Pb2CdS2Se (space group Imm2, No. 44) by DD-r2SCANH+SOC → calculated band-gap energy 0.88 eV
La4AgZn2Al (space group C2, No. 5) by WC → calculated band-gap energy 0.00 eV
La2Cr2CSi2 (space group I4/mmm, No. 139), P = 2 GPa by hybrid DFT (HSE06) → calculated band-gap energy 0.00 eV
SrLaAgSe3 (space group C2/m, No. 12) by optB88-vdW → calculated band-gap energy 0.96 eV
Ba2Ca2Zn2AsPBi2 (space group Cm, No. 8), with the lattice vectors of Ba2Ca2Cd2AsPBi2 by hybrid DFT (HSE06) → calculated band-gap energy 0.71 eV
Ni2MnSb (space group Pm-3m, No. 221) by DFT (r2SCAN) → calculated band-gap energy 0.00 eV
perovskite KNiF3 (space group Pm-3m, No. 221), -0.75% (001) biaxial strain by WC → calculated band-gap energy 1.32 eV [observed: unstrained KNiF3 (cubic perovskite, Pm-3m): band gap = 6.2 eV (approximate value)]
Pd3Ni3Ag2AuSn6 (space group R3, No. 146) by HSEsol → calculated band-gap energy 0.00 eV
Na2AlBO4 (space group I-4, No. 82) by hybrid DFT (HSE06) → calculated band-gap energy 6.48 eV
Pb2CaB2Se6 (space group C2/m, No. 12) by GLLB-SC → calculated band-gap energy 1.88 eV
C4H20B4Cl2N2O6 (space group P-1, No. 2), +0.8% uniaxial strain parallel to [010] by DD-RSH-CAM → calculated band-gap energy 8.30 eV
ZnPtF6 (space group R-3) by B3LYP → calculated band-gap energy 4.54 eV
NiO (space group Pca21, No. 29), with the lattice vectors of SnO by hybrid DFT (HSE06) (remark: doubtful) → calculated band-gap energy 2.28 eV [observed: unstrained NiO (rock-salt, Fm-3m): band gap = 4.0 eV (approximate, gap for the d states)]
GeSi7C2 (space group R3m), -1% biaxial strain in the (11-20) plane by DFT (PBEsol) → calculated band-gap energy 0.00 eV
K2RuF6 (space group P-3m1) by DFT (r2SCAN) → calculated band-gap energy 0.00 eV
ZrW2AlC2 (space group P63/mmc, No. 194), with the lattice vectors of TiW2AlC2 by TASK → calculated band-gap energy 0.00 eV
Mo2WGe2 (space group P4/mbm, No. 127), with the lattice vectors of Ti2WGe2 by HSEsol → calculated band-gap energy 0.00 eV
Fe3Ni7 (space group C2/m), +1.5% biaxial strain in the (001) plane by HSE03 → calculated band-gap energy 0.00 eV
MnN2S2 (space group P-3m1, No. 164) by r2SCAN+rVV10 → calculated band-gap energy 0.55 eV
V11Cu (space group Immm) by r2SCAN+rVV10 → calculated band-gap energy 0.00 eV
ZrSn2S2Se4 (space group Cm) by ωB97X → calculated band-gap energy 5.31 eV
Cr2PdTe6 (space group P-31m, No. 162) by rev-vdW-DF2 → calculated band-gap energy 0.00 eV
ordered PbSe0.5Te0.5 (space group Pmn21, No. 31) by HSE12 → calculated band-gap energy 1.04 eV [observed: PbSe0.5Te0.5 (alloy, Fm-3m): band gap = 0.3 eV (300 K, optical gap)]
Hg2Mg5S4Se3 (space group R3m, No. 160) by hybrid DFT (HSE06) → calculated band-gap energy 1.24 eV
Ta3O8 (space group Pmma, No. 51), -0.75% uniaxial strain parallel to [010] by DFT (LDA) → calculated band-gap energy 0.00 eV
NaAgMnTe2 (space group Cm, No. 8), P = 0.5 GPa by hybrid DFT (HSE06) → calculated band-gap energy 1.82 eV
Hf2RuIr (space group Fm-3m, No. 225) by GW (G₀W₀@PBE) → calculated band-gap energy 0.00 eV
Mo3S4Se2, 2D sheet by DFT (r2SCAN) → calculated band-gap energy 0.00 eV
Ta (space group Fd-3m, No. 227) by MS2 → calculated band-gap energy 0.00 eV [observed: Ta (Im-3m): band gap = 0 eV (a metal, no gap)]
Sr4MgZnSb4 (space group Cm, No. 8), ε_biax = +1.5% in the (001) plane, all other strains zero by evGW0@r2SCAN → calculated band-gap energy 1.36 eV
B1 YN, under +1.12% shear between [001] and [110] by TASK → calculated band-gap energy 1.05 eV [observed: unstrained YN (Fm-3m): band gap = 1.5 eV]
Mg2SiO4 (space group P-3m1, No. 164), -0.75% uniaxial strain parallel to [1-100] by HSE12s → calculated band-gap energy 7.09 eV [observed: unstrained Mg2SiO4 (forsterite, Pnma): band gap = 8.4 eV (single crystal)]